Calculated properties

1. monoclinic Ti2P2As3Br3 [Cm]: PET-OMat-S (machine-learned potential) (remark: doubtful: it includes the strain energy of another functional's geometry) formation energy from the elements -0.45 eV atom⁻¹
2. LiAg2Ga [Fm-3m]: DFT-LDA average volume per atom 14.6 Å^3/atom
3. orthorhombic silicon dioxide [C222_1], +1% isotropic strain within the (001) plane: non-SCC DFTB (tight binding) average volume per atom 14.2 Å^3/atom; vs experimental value: unstrained SiO2 (C2221): volume = 15.08 Å³/atom (diffraction)
4. ordered PbSnI3.5Br0.5, two-dimensional structure, +1% equibiaxial in-plane strain: DFT (PBE) strain energy E_s 0.600 meV atom⁻¹, mean in-plane 2D stress (positive = tensile) 0.183 N/m
5. orthorhombic Sr2ZrO4 [Pbam]: MACE-MPA-0+D3(BJ) (machine-learned potential) average volume per atom 15.1 Å^3/atom
6. monoclinic Fe3AuAlB7 [Pm]: PET-OMat-S (machine-learned potential) average volume per atom 9.4 Å^3/atom
7. NiIBr, two-dimensional structure, +2% equibiaxial in-plane strain: DFT (PBE) (remark: doubtful) electron affinity χ 4.60 eV
8. trigonal AuNiPdGe [P3m1], lattice fixed to that of AuNiPdSn: DFT-LDA calculated band gap 0.00 eV
9. trigonal MnFeCo4Ni2 [P3m1], -1% isotropic strain within the (0001) plane: r2SCAN meta-GGA net magnetic moment μ 1.74 μB/atom
10. tetragonal Ge2CO2 [I-4m2]: PBE+D3 (remark: without LO-TO splitting) highest phonon wavenumber at q = 0 (without LO–TO splitting) 765 cm⁻¹
11. wurtzite Si0.5Ge0.5 [P6_3mc]: r2SCAN meta-GGA calculated min. direct gap 0.788 eV
12. Se [P3121]: DFT (PBE) hole conductivity effective mass (directional harmonic mean) 0.221 m0; vs experimental value: hole mass = 1.4 m_e (trigonal, density-of-states)
13. wurtzite aluminium nitride, +1.5% (0001) biaxial strain, out-of-plane dimension fixed: DFT (PBE) strain energy E_s 6.861 meV atom⁻¹, average in-plane stress (σ_xx + σ_yy)/2 (tensile > 0) 7.073 GPa
14. cubic KNaO [F-43m], external pressure of 10 GPa: PBE+D3(BJ) calculated min. direct gap 3.005 eV
15. trigonal niobium disulphide [P-3m1], +2% isotropic strain within the (0001) plane: PBE+D3(BJ) calculated band gap 0.00 eV; vs experimental value: unstrained NbS2 (2H, P63/mmc): band gap = 0 eV (a metal, no gap)
16. tetragonal Pb3Sn2Se2Te3 [I4mm], -1.5% uniaxial deformation along [110]: DFT (PBE) average volume per atom 32.3 Å^3/atom
17. Pt2GaAl2 [P3m1]: PET-OMat-S (machine-learned potential) elastic stiffness coefficient c44 66.30 GPa
18. tetragonal FePt3 [P4/mmm], +1.6% uniaxial deformation along [001]: r2SCAN meta-GGA near-Fermi-level density of states (DOS, window half-width ≈ 0.4 eV) 0.718 states/eV per atom, largest on-site spin moment 3.538 μ_B; vs experimental value: unstrained FePt3 (Cu3Au type, Pm-3m): ordered moment = 3.3 μB (for Fe, atomically ordered, neutron diffraction)
19. tetragonal CoAgCu6 [P4/mmm], -1% isotropic strain within the (001) plane: DFT (PBE) unit cell dimension a 3.667 Å, lattice constant c 7.412 Å, calculated density 9.129 g/cm^3, average nearest-neighbor distance 2.547 Å, minimum first-shell distance around Ag 2.593 Å, longest Ag–neighbour distance in the first coordination sphere 2.685 Å
20. tetragonal Au4NCl [I-4m2], external pressure of 16 GPa: DFT-LDA average volume per atom 15.9 Å^3/atom
21. orthorhombic VMo2NbO8 [Pmmm], external pressure of 6 GPa: r2SCAN meta-GGA (remark: doubtful) average volume per atom 10.7 Å^3/atom
22. monoclinic Ti5Nb2N7 [C2/m], C2/m-ordered, unlike-pair fraction 48%: DFT (PBE) formation energy from the elements -1.51 eV atom⁻¹
23. orthorhombic GaAl2NP2 [Imm2]: PET-OMAD-S (machine-learned potential) formation energy from the elements -0.58 eV atom⁻¹
24. orthorhombic Ni2CuIn3 [Cmmm], lattice fixed to that of Ni2AuIn3: DFT (PBEsol) calculated band gap 0.00 eV
25. orthorhombic Ti2VMn2Zn3 [Amm2]: MACE-MPA-0 (machine-learned potential) K_0 104 GPa
26. tetragonal Ti2HgN2 [P4mm]: MACE-MPA-0 (machine-learned potential) average volume per atom 17.1 Å^3/atom
27. WMo3SSe7, sheet, -2% biaxial strain in its plane: SevenNet-0 (machine-learned potential) strain energy E_s 11.09 meV atom⁻¹, mean in-plane 2D stress (positive = tensile) -2.941 N/m
28. tetragonal barium iron tantalate [P4/mmm]: DFT (PBEsol) net magnetic moment μ 0.40 μB/atom
29. MgZn5O6 [R3]: rigid-ion Morse (force field) K_0 145 GPa
30. 1T-tantalum(IV) sulfide: PBE+D3(BJ) (remark: without LO-TO splitting) highest phonon wavenumber at q = 0 (without LO–TO splitting) 376 cm⁻¹; vs experimental value: TaS2 (2H, P63/mmc): highest zone-centre phonon = 404 cm⁻¹ (single crystal, 300 K, Raman spectroscopy)
31. orthorhombic ordered WGe0.5Si1.5 [Amm2], +2% strain along [100], no Poisson relaxation: MACE-MPA-0 (machine-learned potential) strain energy E_s 9.288 meV atom⁻¹, uniaxial stress (tension positive) 10.44 GPa
32. rhombohedral Al2PBr [R-3m], external pressure of 0.5 GPa: DFT-LDA average volume per atom 19.4 Å^3/atom